Computed values

With DFT-PBEsol, we obtain for body-centered cubic molybdenum a bulk modulus B of 282 GPa. In experiments on it, the bulk modulus is 267 GPa. Calculations on Cu3Au-type HfIr3 with DFT-PBEsol yield a bulk modulus B of 308 GPa. Experiment gives it a bulk modulus of 297.9 GPa (sound velocity). Calculations on rhombohedral Mg2SiGeO6 (space group R3, rhombohedral) with PET-OMAD-S (machine-learned potential) yield a bulk modulus B of 184 GPa. With PET-OMAD-S (machine-learned potential), we obtain for Rb3TaO8 (space group I-42m) a bulk modulus B of 33 GPa.